| Formula | Space group | experiment | Functional | Remark | Result |
|---|---|---|---|---|---|
| LaMnCuP2 | I-4m2 | - | DFT-r2SCAN | - | maximum atomic magnetic moment μ_max 3.45 μB; magnetic polarization J 0.00 T; magnitude of the spin polarization at the Fermi level 0.00 %; energy of the lowest non-ferromagnetic order relative to the ferromagnetic state -175 meV per magnetic atom |
| Mg32MnRh31Si32 | Cm, #8 | - | DFT-r2SCAN | the magnetic order is undecided | maximum atomic magnetic moment μ_max 2.91 μB; magnetic polarization J 0.02 T; magnitude of the spin polarization at the Fermi level 1 % |
| YIrO4 | P2/c, #13 | - | DFT-r2SCAN | - | maximum atomic magnetic moment μ_max 0.72 μB; magnetic polarization J 0.00 T; magnitude of the spin polarization at the Fermi level 0.00 %; energy of the lowest non-ferromagnetic order relative to the ferromagnetic state -25 meV per magnetic atom |
| FeCo5 | P4/mmm, #123 | - | DFT-r2SCAN | - | maximum atomic magnetic moment μ_max 2.99 μB; magnetic polarization J 2.16 T; magnitude of the spin polarization at the Fermi level 64 %; energy of the lowest non-ferromagnetic order relative to the ferromagnetic state 225 meV per magnetic atom |
| Ti4Hg2N | Fd-3m | - | r2SCAN+rVV10 | the magnetic order is undecided | maximum atomic magnetic moment μ_max 0.23 μB; magnetic polarization J 0.00 T; magnitude of the spin polarization at the Fermi level 0.00 %; energy of the lowest non-ferromagnetic order relative to the ferromagnetic state -2 meV per magnetic atom |
| PdSi7O16 | C2, #5 | - | r2SCAN0 | the magnetic order is undecided | maximum atomic magnetic moment μ_max 0.76 μB; magnetic polarization J 0.06 T; energy of the lowest non-ferromagnetic order relative to the ferromagnetic state 0.0 meV per magnetic atom |
| YbAgSn | P-6m2, #187 | - | r2SCAN+rVV10 | the magnetic order is undecided | maximum atomic magnetic moment μ_max 0.18 μB; magnetic polarization J 0.00 T; magnitude of the spin polarization at the Fermi level 0.00 %; energy of the lowest non-ferromagnetic order relative to the ferromagnetic state -1 meV per magnetic atom |
| Co4Ga3Ge | Im-3m | - | DFT-r2SCAN | the magnetic order is undecided | maximum atomic magnetic moment μ_max 0.84 μB; magnetic polarization J 0.00 T; magnitude of the spin polarization at the Fermi level 0.00 %; energy of the lowest non-ferromagnetic order relative to the ferromagnetic state -1 meV per magnetic atom |
| Ti6SnBi | Amm2, #38 | - | DFT-r2SCAN | the magnetic order is undecided | maximum atomic magnetic moment μ_max 1.14 μB; magnetic polarization J 0.00 T; magnitude of the spin polarization at the Fermi level 0.00 %; energy of the lowest non-ferromagnetic order relative to the ferromagnetic state -1 meV per magnetic atom |
| Ba2VS4 | Pnma, #62 | - | r2SCAN+rVV10 | - | maximum atomic magnetic moment μ_max 0.86 μB; magnetic polarization J 0.06 T; magnitude of the spin polarization at the Fermi level 100 %; energy of the lowest non-ferromagnetic order relative to the ferromagnetic state 8 meV per magnetic atom |
| Ni-diopside (CaNiSi2O6) | - | - | r2SCANh | - | maximum atomic magnetic moment μ_max 1.73 μB; magnetic polarization J 0.00 T; energy of the lowest non-ferromagnetic order relative to the ferromagnetic state -2 meV per magnetic atom |
| AlSn7O16 | Immm, #71 | - | r2SCANh | the magnetic order is undecided | maximum atomic magnetic moment μ_max 0.20 μB; magnetic polarization J 0.04 T |
| NdDy3 | P63/mmc | - | r2SCAN+rVV10 | 4f moments left out | maximum atomic magnetic moment μ_max 0.21 μB; magnetic polarization J 0.00 T; magnitude of the spin polarization at the Fermi level 0.00 %; energy of the lowest non-ferromagnetic order relative to the ferromagnetic state -4 meV per magnetic atom |
| YSc7Cr8Te8O48 | P-1, #2 | - | r2SCAN+U | - | maximum atomic magnetic moment μ_max 2.41 μB; magnetic polarization J 0.00 T; energy of the lowest non-ferromagnetic order relative to the ferromagnetic state -6 meV per magnetic atom |
| ZnAuB4C16N16 | C2/m, #12 | - | r2SCAN+rVV10 | - | maximum atomic magnetic moment μ_max 0.57 μB; magnetic polarization J 0.00 T; energy of the lowest non-ferromagnetic order relative to the ferromagnetic state -2 meV per magnetic atom |
| Ag7Zn(P2O7)4 | C2, #5 | - | DFT-HSE06 | the magnetic order is undecided | maximum atomic magnetic moment μ_max 0.56 μB; magnetic polarization J 0.02 T; energy of the lowest non-ferromagnetic order relative to the ferromagnetic state -32 meV per magnetic atom |
| Bi13O20 | I23, #197 | - | DFT-r2SCAN | the magnetic order is undecided | maximum atomic magnetic moment μ_max 0.19 μB; magnetic polarization J 0.02 T; energy of the lowest non-ferromagnetic order relative to the ferromagnetic state 0.0 meV per magnetic atom |
| Fe2Co2Al7 | I4/mmm, #139 | - | DFT-r2SCAN | the magnetic order is undecided | maximum atomic magnetic moment μ_max 0.86 μB; magnetic polarization J 0.00 T; magnitude of the spin polarization at the Fermi level 0.00 %; energy of the lowest non-ferromagnetic order relative to the ferromagnetic state -2 meV per magnetic atom |
| Sc3AlC2 | P63/mmc, #194 | - | DFT-r2SCAN | the magnetic order is undecided | maximum atomic magnetic moment μ_max 0.19 μB; magnetic polarization J 0.12 T; magnitude of the spin polarization at the Fermi level 67 %; energy of the lowest non-ferromagnetic order relative to the ferromagnetic state 3 meV per magnetic atom |
| Ti4Cu2In5 | P2/m, #10 | - | DFT-r2SCAN | - | maximum atomic magnetic moment μ_max 0.66 μB; magnetic polarization J 0.00 T; magnitude of the spin polarization at the Fermi level 0.00 %; energy of the lowest non-ferromagnetic order relative to the ferromagnetic state -9 meV per magnetic atom |
| NaYbSe2 | R-3m, #166 | saturation moment per atom = 0.375 μB (single crystal, in a saturating field, in the basal plane, 0.47 K, high-field magnetization) | r2SCAN+rVV10 | - | maximum atomic magnetic moment μ_max 0.67 μB; magnetic polarization J 0.00 T; magnitude of the spin polarization at the Fermi level 0.00 %; energy of the lowest non-ferromagnetic order relative to the ferromagnetic state -10 meV per magnetic atom |
| Na3Ni2SbO6 | C2/m | - | DFT-r2SCAN | - | maximum atomic magnetic moment μ_max 1.64 μB; magnetic polarization J 0.00 T; energy of the lowest non-ferromagnetic order relative to the ferromagnetic state -3 meV per magnetic atom |
| Ba2GdMoO6 | C2/m, #12 | - | r2SCAN+U | - | maximum atomic magnetic moment μ_max 6.83 μB; magnetic polarization J 0.00 T; energy of the lowest non-ferromagnetic order relative to the ferromagnetic state -9 meV per magnetic atom |
| CuNiSe2 | P-1 | - | DFT-r2SCAN | the magnetic order is undecided | maximum atomic magnetic moment μ_max 0.60 μB; magnetic polarization J 0.00 T; magnitude of the spin polarization at the Fermi level 0.00 %; energy of the lowest non-ferromagnetic order relative to the ferromagnetic state -6 meV per magnetic atom |